Computed values

compound, symmetry, system, theory, remark, result, lab value
LuTiAl6, P-6m2, -, PET-OMat-S (machine-learned potential), -, V/N 17 Å³ per atom, -
ZnCo3Ge2, P6/mmm, -, HSE03, -, theoretical bandgap 0.0 eV, -
VCr7, I4/mmm, -, r2SCAN, -, density of states N(E) averaged over approximately EF ± 0.2 eV 0.537 states/eV per atom, -
Ti4C2SbTe, P-6m2, -, rVV10, -, V/N 15 Å³ per atom, -
HfCuGa, P-6m2, -, r2SCAN-L, -, theoretical bandgap 0.0 eV, -
K3Tl2InO6, C2/m, -, r2SCAN, -, V/N 15 Å³ per atom, -
VMoO5, P4/n, -, LDA, -, density of states N(E) averaged over approximately EF ± 0.4 eV 0.230 states/eV per atom; spin polarization around the Fermi energy 23.45 %; maximum local spin moment 0.629 μB, "ordered moment = 0.41 μB (for V, 2 K, neutron powder diffraction)"
ZrCoNiSi2, I-4m2, -1% uniaxial strain along [001], HSE06, -, lowest optical phonon frequency at Γ (imaginary shown as negative) 166.7 cm-1, -
HfTaCu, P4/mmm, -, PBEsol, without LO-TO splitting, top zone-centre optical mode 177 cm-1, -
HfSiO4, I41/amd, -, PET-MAD-S 1.6 (machine-learned potential), -, average κL at 300 K 21.00 W m-1 K-1; κ_lat ⊥ c at 300 K 18.99 W m-1 K-1; c-axis lattice thermal conductivity at 300 K 25.02 W m-1 K-1; Tr(κL)/3 at 300 K with zero isotopic mass variance 21.17 W m-1 K-1, "thermal conductivity = 11 W/(m K) (polycrystal, 295 K), thermal conductivity = 13.3 W/(m K) (polycrystal, 97.6% dense, 303 K, laser flash and hot disk)"
LaCo2B2, Fddd, -, r2SCAN, -, theoretical bandgap 0.0 eV, "LaCo2B2 (I4/mmm): band gap = 0 eV (metallic, no gap)"
AlCu, P6/mmm, -2.4% uniaxial strain along [1-100], PBEsol, -, density of states N(E) averaged over approximately EF ± 0.2 eV 0.301 states/eV per atom; energy relative to the unstrained structure 3.281 meV/atom; uniaxial normal stress (compression negative) -3.268 GPa, -